Calculated properties

formula	symmetry	case	method	remark	result	lab value
tetragonal Bi$_3$Cd$_4$Cs	P4/mmm	-	PET-OMat-S (machine-learned potential)	-	volume 35.8 Å³/atom	-
monoclinic C$_4$H$_8$N$_2$O$_4$	C2/m	-	r2SCAN+D3(BJ)	-	volume 9.1 Å³/atom	volume = 9.35 Å³/atom (diffraction)
tetragonal Cs$_2$MnBr$_4$ (cesium tetrabromomanganate(II))	I4/mmm	-	hybrid DFT (HSE06)	not the ground state	theoretical band gap 3.72 eV	-
tetragonal CuF$_6$Li$_2$Mg	P4/mmm	-	r2SCAN+D4	-	net moment 0.10 μB/atom	-
tetragonal GePu$_3$	P4mm	-	rMS-RPBEl	-	density of states within about 0.4 eV of the Fermi level 2.813 states/eV per atom; largest spin moment on one atom 4.994 μB	-
orthorhombic TaGe$_2$ (tantalum digermanide)	Pnma	-	DFT (r2SCAN)	-	longest distance from Ta to its first shell of neighbours 2.911 Å	-
orthorhombic LuN$_4$O$_2$Ta$_2$Y	Fmm2	-	DFT (r2SCAN)	-	hole mass (harmonic mean over directions) 0.358 m_e; median energy of the optical transitions 5.054 eV	-
monoclinic CdMgPb$_2$Se$_6$Sn$_2$	C2	-	DFT (PBEsol)	-	volume 25.4 Å³/atom	-
trigonal Cd$_3$SeTe$_5$Zn$_3$	P3m1	-	PET-MAD-S 1.6 (machine-learned potential)	-	energy of formation -0.58 eV/atom	-
triclinic Al$_3$GeSc$_2$Si	P-1	+3% biaxial strain parallel to (001)	HSE03	-	density of states within about 0.4 eV of the Fermi level 0.275 states/eV per atom	-
tetragonal FeNi$_{12}$Pt$_3$	P4/mmm	-	MACE-MPA-0 (machine-learned potential)	-	lowest optical phonon at the zone centre (negative if imaginary) 66.65 cm⁻¹	-
tetragonal Hg$_2$P$_4$SiSn	I-4	-	DFT (PBEsol)	-	energy of formation -0.04 eV/atom	-
β-NaFeO2-type zinc germanium nitride	-	under uniaxial strain of +2.25% in the [100] direction	TM	-	theoretical smallest direct gap 1.797 eV	unstrained ZnGeN2 (Pna21): band gap = 3.42 eV (powder)
orthorhombic Ca$_4$F$_4$STe	Cmmm	under uniaxial strain of +1.2% in the [010] direction	M11-L	-	theoretical band gap 2.92 eV	-
trigonal ordered Mg$_{0.2}$Hg$_{0.8}$S	P3m1	P3m1 configuration, 20% heteroatomic pairs	optB88-vdW	doubtful: the gap is so narrow that the bands may be crossed or inverted	theoretical smallest direct gap 0.063 eV	-
Ga4Al2AsSb5	C2	+0.5% biaxial strain in the (001) plane	DFT (r2SCAN)	-	theoretical band gap 0.74 eV	-
Ti4ZnRh	P4/nmm	-0.75% uniaxial strain along [110]	DFT (r2SCAN)	-	theoretical band gap 0.00 eV	-
Sn2Cd2Se3Te	C2/m	at 0.5 GPa	DFT (r2SCAN)	-	longest distance from Te to its first shell of neighbours 3.091 Å; change in volume -0.888 %	-
triclinic Al$_2$Cu$_2$SSe$_2$Te	P1	-	MGGAC	-	mean electron mass 0.30 m_e	-
monoclinic C$_3$H$_6$CrN$_2$O$_6$	P2$_1$/m	-	MS1	doubtful	hole mass (harmonic mean over directions) 5.396 m_e	-
trigonal Nb$_7$O$_{30}$W$_6$	P3	-	MACE-MPA-0 (machine-learned potential)	without LO-TO splitting	top optical phonon 810 cm-1	-
tetragonal AlMg$_2$NaTe$_4$	I-42m	-	DFT (PBEsol)	-	volume 33.5 Å³/atom	-
orthorhombic Cu$_5$Ga	Cmmm	-	DFT (PBEsol)	-	elastic Debye temperature 340.3 K	-
triclinic C$_4$H$_5$N$_3$Se	P-1	under an applied pressure of 1.5 GPa	r2SCAN+D3(BJ)	-	lowest optical phonon at the zone centre (negative if imaginary) 40.78 cm⁻¹	-